Computed values

formula, space group, case, theory, result, measured
hexagonal diamond (carbon), -, -, PBE, calculated density 3.488 g cm⁻³; ⟨dNN⟩ 1.543 Å; unit cell dimension a 2.513 Å; lattice constant c 4.182 Å; mean C-site bond distance (CN = 4) 1.549 Å, "a = 2.518, c = 4.178 Å (polycrystal, XRD); C (phase not stated): density 3.51 g/cm³"
alpha-caesium chloride, #221, -, PBE, calculated density 3.774 g cm⁻³; ⟨dNN⟩ 3.637 Å; unit cell dimension a 4.200 Å; mean Cl-site bond distance (CN = 8) 3.637 Å, "density 3.99 g/cm³ (cubic), a = 4.12 Å (CsCl type, from d-spacing of (100), powder X-ray diffraction)"
trigonal CaNbAsO₆, #149, -, PBE, calculated density 4.340 g cm⁻³; ⟨dNN⟩ 1.947 Å; unit cell dimension a 5.149 Å; lattice constant c 5.065 Å; mean Ca-site bond distance (CN = 6) 2.430 Å, -
GeSn5N8, Pm, -, LDA, calculated density 6.034 g cm⁻³; ⟨dNN⟩ 1.964 Å; unit cell dimension a 8.509 Å; lattice parameter b 3.347 Å; lattice constant c 8.620 Å; β (conventional cell) 119.3 degrees, -
trigonal MgCd₂S₂Se, #156, -, PBEsol, calculated density 4.306 g cm⁻³; ⟨dNN⟩ 2.521 Å; unit cell dimension a 4.145 Å; lattice constant c 10.16 Å; mean Cd-site bond distance (CN = 4) 2.557 Å, -
monoclinic ordered Sn₀.₅Si₀.₅O₂, #3, at 6 GPa, PBEsol, calculated density 5.324 g cm⁻³; ⟨dNN⟩ 1.760 Å; distance from tin to the closest atom in its first coordination shell 1.963 Å; longest Sn bond length in the first coordination shell 2.161 Å; volume change -21.44 %, -
rhombohedral Ga₄P₃, #166, -, rev-vdW-DF2, calculated density 4.999 g cm⁻³; ⟨dNN⟩ 2.506 Å; unit cell dimension a 3.692 Å; lattice constant c 31.39 Å; average first-shell bond length around the Ga site 2.561 Å, -
LiCaAlAs2, Pmmm, -, PBE, calculated density 2.761 g cm⁻³; ⟨dNN⟩ 2.679 Å; unit cell dimension a 3.969 Å; lattice parameter b 5.094 Å; lattice constant c 6.659 Å; mean As-site bond distance (CN = 4) 2.590 Å, -
hexagonal InAlGe, #194, at 8 GPa, PBEsol, calculated density 6.483 g cm⁻³; ⟨dNN⟩ 2.767 Å; distance from germanium to the closest atom in its first coordination shell 2.700 Å; longest Ge bond length in the first coordination shell 2.700 Å; volume change -16.95 %, -
InSc5N6, Cm, -, r²SCAN, calculated density 4.280 g cm⁻³; ⟨dNN⟩ 2.148 Å; unit cell dimension a 11.16 Å; lattice parameter b 3.728 Å; lattice constant c 7.902 Å; β (conventional cell) 90.28 degrees, -
rhombohedral InB₃P₂Sb₂, #160, -, r²SCAN, calculated density 5.159 g cm⁻³; ⟨dNN⟩ 2.129 Å; unit cell dimension a 3.695 Å; lattice constant c 36.98 Å; mean B-site bond distance (CN = 4) 2.204 Å, -
cubic ordered AlSb₀.₂₅As₀.₇₅, #215, +0.75% biaxial strain in the (001) plane, PBE, calculated density 3.723 g cm⁻³; ⟨dNN⟩ 2.529 Å; distance from antimony to the closest atom in its first coordination shell 2.635 Å; longest Sb bond length in the first coordination shell 2.635 Å; strain component in the direction normal to (001) -0.710 %, -